Ba₄PbZn₂Ge₃O₁₄ (P2₁) by HSE → calculated energy band gap 3.67 eV
RbBaBiTeO₆ (F-43m) by HSE → calculated energy band gap 2.49 eV
cubic cesium antimonide by HSE06+D3 → calculated energy band gap 1.58 eV; vs expt.: band gap 1.6 eV (DO3)
Sr-åkermanite (strontium magnesium disilicate) by r2SCAN+rVV10 → calculated energy band gap 5.21 eV; vs expt.: optical gap 7.0 eV (roughly, between 10 K and room temperature, from the excitation spectra of Eu²⁺)